trigonal Hf1 S1 Te1 (space group P3m1) by rev-vdW-DF2 -> volume 26 Å³/atom
ideal β-cristobalite GeO2 (space group Fd-3m) by rigid-ion Morse (force field) -> volume 21 Å³/atom; vs expt.: GeO2 (P42/mnm): volume = 9.23 Å³/atom (diffraction)
SnGeTe2 (space group R3m), 2 + 2 superlattice by PET-OMat-S (machine-learned potential) -> volume 31 Å³/atom
rhombohedral Cd1 Pb1 Se1 Te1 (space group R3m) by PET-OMAD-S (machine-learned potential) -> volume 28 Å³/atom
orthorhombic Nb1 Si4 Ta1 (space group F222) by PET-OMAD-S (machine-learned potential) -> volume 14 Å³/atom
trigonal Mo1 S2 Se2 W1 (space group P3m1), 4/4 superlattice by PBE+D3(BJ) -> volume 19 Å³/atom
orthorhombic Ge1 Si1 Ti1 V1 (space group Pmmm), 2/2 superlattice by DFT-PBEsol -> volume 14 Å³/atom
tetragonal Al1 In1 N3 Sc1 (space group I4mm) by PET-OMat-S (machine-learned potential) -> volume 11 Å³/atom
TaAs2 (space group I4/mmm) by PET-OMAD-S (machine-learned potential) -> volume 16 Å³/atom
CsLuS2 (space group R-3m) by DFT-PBEsol -> volume 27 Å³/atom
trigonal Se4 Sn1 Zr1 (space group P3m1) by PBE+D3(BJ) -> volume 25 Å³/atom
Cu2MnIn (space group Fm-3m) by PET-OMat-S (machine-learned potential) -> volume 15 Å³/atom; vs expt.: volume = 14.80 Å³/atom (diffraction)
Ga4SbAs3 (space group P3m1) by PET-MAD-S 1.6 (machine-learned potential) -> volume 24 Å³/atom
InGaSe2 (space group Pmn21) by PET-OMAD-S (machine-learned potential) -> volume 24 Å³/atom
orthorhombic Co2 Fe3 Mn1 Pt2 (space group Amm2) by DFT-PBEsol -> volume 12 Å³/atom
trigonal C1 Hf1 N1 Zr1 (space group P3m1) by PET-OMat-S (machine-learned potential) -> volume 12 Å³/atom
trigonal Cd1 N1 P1 Sn1 (space group P3m1) by DFT-PBEsol -> volume 20 Å³/atom
rock-salt CsBr by DFT-r2SCAN -> volume 49 Å³/atom
tetragonal Co1 Ni1 Si4 (space group P4/mmm), 1/1 superlattice by PET-MAD-S 1.6 (machine-learned potential) -> volume 13 Å³/atom
trigonal Cd1 Se1 Te1 Zn1 (space group P3m1), 2/2 superlattice by DFT-PBEsol -> volume 28 Å³/atom
orthorhombic Al1 As2 Ga1 In2 N2 (space group Pmm2), 1/1 superlattice by DFT-PBE -> volume 19 Å³/atom
tetragonal As2 P1 Pd4 Sb1 Sr2 (space group P4mm), 1/1 superlattice by MACE-MPA-0 (machine-learned potential) -> volume 21 Å³/atom
monoclinic Ge2 S1 Se1 Sn2 Te2 (space group Pm), 4/4 superlattice by rev-vdW-DF2 -> volume 27 Å³/atom
tetragonal In2 Li1 Na1 O2 (space group P4/mmm), 2/2 superlattice by DFT-PBE -> volume 16 Å³/atom